DFT results

crystal & space group & functional & remark & result & measured \\
\hline
Ga$_4$CdAs$_4$Se & R3m, rhombohedral & HSE06 & - & calculated least direct gap 1.06 eV; calculated band gap with spin-orbit coupling 0.94 eV; density 5.33 g/cm³; energy above competing phases 26 meV/atom & - \\
Th$_2$N$_2$Te & I4/mmm, tetragonal & HSE06 & - & calculated least direct gap 2.38 eV; calculated band gap with spin-orbit coupling 1.95 eV & - \\
tetragonal AgGeInS4 & I-4, #82 & HSE06 & - & calculated least direct gap 2.13 eV & - \\
Nd$_4$O$_4$Se$_3$ & Amm2, orthorhombic & HSE06+D3 & 4f levels left out & calculated least direct gap 2.35 eV & band gap 1.87 eV (diffuse reflectance) \\
BaBS$_3$ & Pnnm, orthorhombic & HSE06 & - & calculated least direct gap 3.59 eV & - \\
hexagonal GaInO$_3$ & - & HSE06 & - & calculated least direct gap 3.54 eV; calculated band gap with spin-orbit coupling 3.31 eV; density 6.73 g/cm³; energy above competing phases 10 meV/atom & GaInO3 (β-Ga2O3 type, C2/m): band gap 3.3 eV (approximate) \\
BeSiAsP & Cc, monoclinic & HSE06 & - & calculated least direct gap 1.69 eV; density 3.36 g/cm³; energy above competing phases 4 meV/atom & - \\
CdCu$_2$SiTe$_2$S$_2$ & C2, monoclinic & HSE06 & - & calculated least direct gap 1.66 eV; calculated band gap with spin-orbit coupling 1.58 eV; density 5.18 g/cm³; energy above competing phases 54 meV/atom & - \\
aluminum niobate & P2/c, monoclinic & HSE06 & - & calculated least direct gap 4.90 eV & - \\
Zn3MoN4 & Pmn21 & HSE06 & - & calculated least direct gap 3.56 eV; calculated band gap with spin-orbit coupling 3.28 eV & - \\
NbIBr$_2$Cl & Immm, orthorhombic & r2SCAN+rVV10 & - & calculated least direct gap 0.98 eV & - \\
GaDy$_3$O$_6$ & Cmc2$_1$, orthorhombic & r2SCAN0 & 4f levels left out & calculated least direct gap 6.69 eV & - \\
palmierite-type Nb$_2$Ba$_3$O$_8$ & - & HSE06 & - & calculated least direct gap 6.22 eV; calculated band gap with spin-orbit coupling 6.14 eV & - \\
Li2MgGeTe4 & I-4 & HSE06 & - & calculated least direct gap 2.16 eV & - \\
ZnLiCsO$_2$ & I$\bar{4}$m2, tetragonal & r2SCAN+rVV10 & - & calculated least direct gap 3.18 eV & - \\
BiCa$_2$F & P2$_1$/c, monoclinic & HSE06 & - & calculated least direct gap 1.52 eV; calculated band gap with spin-orbit coupling 1.09 eV & - \\